Pr2Zr2O5S2 (I4/mmm)
functional: hybrid DFT (HSE06)
largest local spin magnetic moment μ_spin: 1.903 Bohr magnetons

Ba7FeBi2O2 (I4/mmm)
functional: DFT (r2SCAN)
largest local spin magnetic moment μ_spin: 3.232 Bohr magnetons

NdSb2O4Cl (P4/mmm)
functional: DFT (r2SCAN)
largest local spin magnetic moment μ_spin: 2.677 Bohr magnetons

trigonal strontium ruthenium iron oxide SrRuFeO6 (P-31c, no. 163), under biaxial strain of -3% in the (0001) plane
functional: hybrid DFT (HSE06)
largest local spin magnetic moment μ_spin: 2.648 Bohr magnetons
mean in-plane stress σ_∥ (positive = tensile): -8.499 GPa

vanadium dioxide(R), up-down-up-down spin configuration
functional: BEEF-vdW
remark: doubtful
largest local spin magnetic moment μ_spin: 0.621 Bohr magnetons
E − E(FM start): 107.1 meV per V atom

trigonal thallium nickel aluminum fluoride TlNiAlF6 (P312, no. 149), under biaxial strain of +2.4% in the (0001) plane
functional: DFT (PBEsol)
largest local spin magnetic moment μ_spin: 1.652 Bohr magnetons
strain energy E_s: 5.656 meV per atom
mean in-plane stress σ_∥ (positive = tensile): 2.530 GPa

H4NiO2F2 (C2/m)
functional: LAK
largest local spin magnetic moment μ_spin: 1.768 Bohr magnetons
50th-percentile optical transition energy: 14.79 eV

orthorhombic magnesium manganese oxide MgMnO3 (Cmcm, no. 63)
functional: PBEsol+U
remark: not the ground state
largest local spin magnetic moment μ_spin: 2.695 Bohr magnetons
experimental value: MgMnO3 (R-3): ordered moment = 2.527 μB (for Mn, 3 K, powder neutron diffraction)

orthorhombic potassium silver chromium oxide KAgCrO3 (Cmcm, no. 63)
functional: DFT (r2SCAN)
largest local spin magnetic moment μ_spin: 2.080 Bohr magnetons

Mn5Pb2Al (I4/mmm)
functional: DFT (PBEsol)
remark: doubtful
largest local spin magnetic moment μ_spin: 2.857 Bohr magnetons

tetragonal magnesium vanadium fluoride MgVF6 (P4/mmm, no. 123), P4/mmm-type order, 33% pairs of dissimilar atoms
functional: MVS
largest local spin magnetic moment μ_spin: 1.117 Bohr magnetons

hexagonal PuF3 (plutonium trifluoride) (P63/m, no. 176)
functional: PBEsol+SOC
largest local spin magnetic moment μ_spin: 4.631 Bohr magnetons
maximum absolute site-resolved orbital moment m_orb: 3.468 Bohr magnetons